Cs2MgSnTe4 (I-42m) / evGW@r2SCAN / calculated lowest direct bandgap: 3.191 eV
Zr2TiS3H3I3 (Cm) / r2SCAN+D3(BJ) / calculated lowest direct bandgap: 1.600 eV
wurtzite-derived Mg2PN3, biaxially strained by +2% in the (100) plane, cell otherwise fixed / TM / calculated lowest direct bandgap: 4.217 eV
B2PSb (R3m), uniaxial strain ∥ [11-20]: -1% / hybrid DFT (HSE06) / calculated lowest direct bandgap: 1.734 eV
RbNaMg2P2 (P4mm), same cell size and shape as KNaMg2P2 / BEEF-vdW / calculated lowest direct bandgap: 1.461 eV
MgO (Fm-3m), -0.8% uniaxial strain along [110] / DFT (PBEsol) / calculated lowest direct bandgap: 4.641 eV [experimental value: unstrained MgO (rock salt, Fm-3m): band gap = 7.83 eV]
alpha-quartz SiO2 / PBEsol0 / calculated lowest direct bandgap: 8.754 eV [experimental value: SiO2 (P42/mnm): optical gap = 8.75 eV (single crystal, 290 K, optical absorption threshold)]
Cd5OS4 (I-4m2) / hybrid DFT (HSE06) / calculated lowest direct bandgap: 1.757 eV
SrMgO2 (P4/nmm) / SCAN / calculated lowest direct bandgap: 3.957 eV
Rb2AuCuSe2 (C2/m) / TASK / calculated lowest direct bandgap: 2.336 eV
NaSe (R3m), same cell size and shape as NaS / HSEsol / calculated lowest direct bandgap: 1.224 eV
AlVO4 (Cmcm) / HISS+SOC / calculated lowest direct bandgap: 5.475 eV
Bi4Al3GaO12 (P-1), same cell size and shape as Y4Al3GaO12 / hybrid DFT (HSE06) / calculated lowest direct bandgap: 3.957 eV
MgCd3S2Se2 (R3m) / hybrid DFT (HSE06) / calculated lowest direct bandgap: 1.293 eV
In6P5Sb (C222), same cell size and shape as In6P5As / HISS / calculated lowest direct bandgap: 1.450 eV [experimental value: In6P5Sb (alloy, F-43m): band gap = 1.03 eV (film, 10 K, fit to optical absorption spectrum)]
C3BrN (P21/m), same cell size and shape as C3ClN / RS-DDH / calculated lowest direct bandgap: 5.910 eV
Ca2AuO2I (R-3m) / hybrid DFT (HSE06) / calculated lowest direct bandgap: 3.982 eV
GaB3Sb2As2 (Cm), uniaxial strain ∥ [010]: -1% / hybrid DFT (HSE06) / calculated lowest direct bandgap: 0.613 eV
HfPb2GeO8 (Cmm2), same cell size and shape as HfSn2GeO8 / evGW0@r2SCAN / calculated lowest direct bandgap: 2.207 eV
half-Heusler TaIrGe, same cell size and shape as TaIrSi / DFT (PBEsol) / calculated lowest direct bandgap: 1.601 eV
AlGaAsSb (R3m) / hybrid DFT (HSE06) / calculated lowest direct bandgap: 0.174 eV
HgYOSe (C2) / DFT-LDA / calculated lowest direct bandgap: 1.715 eV
Zn8SeTe7 (P-4m2) / HSE12 / calculated lowest direct bandgap: 2.430 eV
vacancy-ordered double perovskite Cs2PtBr6 (Fm-3m) / hybrid DFT (HSE06) / calculated lowest direct bandgap: 2.409 eV [experimental value: optical gap = 1.88 eV (powder)]